{"compound": "Li3La", "space_group": "Pm-3m", "method": "GGA-PBE", "remark": "without LO-TO splitting", "ω_max(Γ) [cm-1]": 266}
{"compound": "trigonal AgCuCl2", "space_group": "P3m1", "method": "GGA-PBEsol", "remark": "without LO-TO splitting", "ω_max(Γ) [cm-1]": 268}
{"compound": "trigonal MgCdZn2S4", "space_group": "P3m1", "system": "+3% [0001] uniaxial strain", "method": "GGA-PBEsol", "remark": "without LO-TO splitting", "ω_max(Γ) [cm-1]": 370}
{"compound": "monoclinic Pb3Ge5", "space_group": "Cm", "method": "PET-OMAD-S (machine-learned potential)", "remark": "without LO-TO splitting", "ω_max(Γ) [cm-1]": 245}
{"compound": "tetragonal CaMnNiP2", "space_group": "I-4m2", "method": "SevenNet-0 (machine-learned potential)", "remark": "doubtful: it relaxed to a cell whose proportions differ from the given one's by over 8%; without LO-TO splitting", "ω_max(Γ) [cm-1]": 352}
{"compound": "rhombohedral KYS2", "space_group": "R-3m", "system": "+1.5% isotropic strain within the (0001) plane", "method": "GGA-PBE", "remark": "without LO-TO splitting", "ω_max(Γ) [cm-1]": 257}
{"compound": "orthorhombic YReRh2Si2", "space_group": "Cmmm", "method": "PET-OMat-S (machine-learned potential)", "remark": "without LO-TO splitting", "ω_max(Γ) [cm-1]": 437}
{"compound": "trigonal magnesium germanium nitride", "space_group": "P3m1", "system": "+1% isotropic strain within the (0001) plane", "method": "GGA-PBEsol", "remark": "without LO-TO splitting", "ω_max(Γ) [cm-1]": 806}
{"compound": "zirconium nitride bromide", "system": "isolated sheet", "method": "SevenNet-l3i5+D3(BJ) (machine-learned potential)", "remark": "without LO-TO splitting", "ω_max(Γ) [cm-1]": 620}
{"compound": "SnGeSe2", "space_group": "Cm", "method": "revPBE", "remark": "without LO-TO splitting", "ω_max(Γ) [cm-1]": 177}
{"compound": "ZrTi3Si3Ge", "space_group": "Pm", "method": "PET-OMAD-S (machine-learned potential)", "remark": "without LO-TO splitting", "ω_max(Γ) [cm-1]": 436}
{"compound": "Co2MoVP4", "space_group": "P-6m2", "method": "MACE-MPA-0 (machine-learned potential)", "remark": "without LO-TO splitting", "ω_max(Γ) [cm-1]": 354}
{"compound": "trigonal Mo2SSe2Te", "space_group": "P3m1", "system": "+0.5% isotropic strain within the (0001) plane", "method": "LDA", "remark": "without LO-TO splitting", "ω_max(Γ) [cm-1]": 423}
{"compound": "orthorhombic MgCdB2C2", "space_group": "Pmm2", "method": "PET-OMat-S (machine-learned potential)", "remark": "doubtful: it relaxed to a cell whose proportions differ from the given one's by over 8%; without LO-TO splitting", "ω_max(Γ) [cm-1]": 1263}
{"compound": "CrCoB8", "space_group": "C2/m", "method": "PET-OMat-S (machine-learned potential)", "remark": "without LO-TO splitting", "ω_max(Γ) [cm-1]": 922}
{"compound": "trigonal CdHgSSe", "space_group": "P3m1", "method": "r²SCAN", "remark": "without LO-TO splitting", "ω_max(Γ) [cm-1]": 272}
{"compound": "orthorhombic CoNiSn8", "space_group": "C222", "method": "GGA-PBE", "remark": "without LO-TO splitting", "ω_max(Γ) [cm-1]": 185}
{"compound": "diamond cubic silicon", "space_group": "Fd-3m", "method": "GGA-PBEsol", "remark": "without LO-TO splitting", "ω_max(Γ) [cm-1]": 508, "measured": "highest zone-centre phonon = 520.2 cm⁻¹ (diamond, single crystal, 298 K, Raman scattering)"}
{"compound": "Cd5ZnS5Se", "space_group": "P3m1", "method": "Stillinger-Weber (force field)", "remark": "without LO-TO splitting", "ω_max(Γ) [cm-1]": 417}
{"compound": "hexagonal cadmium telluride", "space_group": "P63mc", "system": "+1.5% [1-100] uniaxial strain", "method": "GGA-PBE", "remark": "without LO-TO splitting", "ω_max(Γ) [cm-1]": 138, "measured": "unstrained CdTe (F-43m): highest zone-centre phonon = 141 cm⁻¹ (Raman scattering)"}
{"compound": "Cu2S", "space_group": "P43212", "system": "-1% uniaxial strain along [110]", "method": "PET-OMat-S (machine-learned potential)", "remark": "without LO-TO splitting", "ω_max(Γ) [cm-1]": 312}
{"compound": "cubic RuCo", "space_group": "Pm-3m", "method": "GGA-PBE", "remark": "without LO-TO splitting", "ω_max(Γ) [cm-1]": 208}
{"compound": "rhombohedral YSc2InN4", "space_group": "R-3m", "system": "-1.2% [0001] uniaxial strain", "method": "GGA-PBEsol", "remark": "without LO-TO splitting", "ω_max(Γ) [cm-1]": 613}
{"compound": "tetragonal SnSi2Ge3", "space_group": "I-4m2", "system": "+1.5% equibiaxial strain in (001), other strain components zero", "method": "GFN1-xTB (tight binding)", "remark": "without LO-TO splitting", "ω_max(Γ) [cm-1]": 318}
{"compound": "cubic TaRu3", "space_group": "Pm-3m", "system": "cell parameters taken from TaCo3", "method": "MACE-MPA-0 (machine-learned potential)", "remark": "without LO-TO splitting", "ω_max(Γ) [cm-1]": 280}
{"compound": "orthorhombic Hf3TiS8", "space_group": "Pmm2", "method": "MACE-MPA-0 (machine-learned potential)", "remark": "without LO-TO splitting", "ω_max(Γ) [cm-1]": 364}
{"compound": "HfZrGe2O8", "space_group": "I-4m2", "method": "MACE-MPA-0 (machine-learned potential)", "remark": "without LO-TO splitting", "ω_max(Γ) [cm-1]": 851}
{"compound": "β-Bi2Pd", "system": "-3.6% [110] uniaxial strain", "method": "PBE+D3(BJ)", "remark": "without LO-TO splitting", "ω_max(Γ) [cm-1]": 109}
{"compound": "rhombohedral magnesium tin nitride", "space_group": "R3m", "system": "at 5 gigapascals", "method": "PET-OMAD-S (machine-learned potential)", "remark": "without LO-TO splitting", "ω_max(Γ) [cm-1]": 684}
{"compound": "monoclinic CuInW2O8", "space_group": "P2", "method": "SevenNet-0 (machine-learned potential)", "remark": "without LO-TO splitting", "ω_max(Γ) [cm-1]": 802}
{"compound": "tungsten dioxide", "system": "isolated sheet", "method": "GGA-PBE", "remark": "without LO-TO splitting", "ω_max(Γ) [cm-1]": 700}
{"compound": "ZrSn4S8Se2", "space_group": "P3m1", "method": "PET-MAD-S 1.6+D3(BJ) (machine-learned potential)", "remark": "without LO-TO splitting", "ω_max(Γ) [cm-1]": 360}